Simulation summary

## Pb₇S₂Se₃Te₂ (R3m)
HSE12s results
computed smallest direct gap: 1.564 eV
direction-averaged hole mass mh (harmonic mean): 0.919 m_0

## GaBr2Cl (P1)
HSE06+D3(BJ) results
computed smallest direct gap: 4.212 eV

## CdHgZn₂Se₄ (P4̄2m), fixed CdHgZn₂S₄ cell
vdW-DF-cx results
computed smallest direct gap: 0.832 eV

## CsAcSe₂ (P6₃/mmc), fixed CsAcS₂ cell
DFT (LDA) results
computed smallest direct gap: 2.048 eV

## GaAl₅P₃As₃ (P3m1)
DFT (PBEsol) results
computed smallest direct gap: 1.461 eV

## α-PbO2-type GeO2 (Pbcn), +5.4% shear strain between [001] and [010]
LAK results
computed smallest direct gap: 3.003 eV
lab value: unstrained GeO2 (rutile, P42/mnm): band gap 4.6 eV (single crystal, spectroscopic ellipsometry)

## ZrO₂ (zirconium dioxide) (Pbca)
hybrid DFT (HSE06) results
computed smallest direct gap: 5.466 eV
lab value: ZrO2 (monoclinic, P21/c): smallest direct gap 5.3 eV (electron energy loss spectroscopy)

## MgSc₂ZrO₆ (R3)
GW (G0W0 from HSE06) results
computed smallest direct gap: 7.213 eV

## Hf3ZrO8 (P2/m)
DFT (PBEsol) results
computed smallest direct gap: 3.733 eV

## orthorhombic lanthanum tantalate, -2.4% isotropic strain within the (010) plane
r2SCAN+D3(BJ)-ATM results
computed smallest direct gap: 4.232 eV

## Sr₂TaNO₃ (Cmcm), -3.6% (010) biaxial strain, out-of-plane dimension fixed
DFT (LDA) results
computed smallest direct gap: 0.781 eV

## CaTiO₃ (calcium titanate) (Imma)
GW (G0W0 from r2SCAN) results
computed smallest direct gap: 3.960 eV
lab value: CaTiO3 (orthorhombic perovskite, Pnma): smallest direct gap 3.5 eV (Gamma-Gamma, approximate)